Computed values

AlBNP (space group #156), external pressure of 4 GPa | PBEsol | lattice parameter a: 3.136 Å | unit cell dimension c: 5.270 Å | ρ: 3.063 g/cm³ | mean nearest-neighbour distance: 1.756 Å | minimum first-shell distance around N: 1.584 Å | first-shell N bond distance (max.): 1.584 Å
B2NAs (space group #115), -1% biaxial strain parallel to (001) | r2SCAN | lattice parameter a: 2.961 Å | unit cell dimension c: 4.298 Å | ρ: 4.870 g/cm³ | mean nearest-neighbour distance: 1.773 Å | minimum first-shell distance around As: 1.971 Å | first-shell As bond distance (max.): 1.971 Å
wurtzite BeO (space group P63mc) | PBEsol | lattice parameter a: 2.695 Å | unit cell dimension c: 4.376 Å | ρ: 3.018 g/cm³ | mean nearest-neighbour distance: 1.645 Å | min. NN distance for Be: 1.645 Å; vs experiment: a = 2.7, c = 4.39 Å (hexagonal), density 3.01 g/cm³ (wurtzite, X-ray density)
CaZn2Sb2 (space group #164) | PBEsol | lattice parameter a: 4.413 Å | unit cell dimension c: 7.337 Å | ρ: 5.561 g/cm³ | mean nearest-neighbour distance: 2.773 Å; vs experiment: a = 4.434, c = 7.449 Å (trigonal CaAl2Si2 type, 173 K, single crystal x-ray diffraction)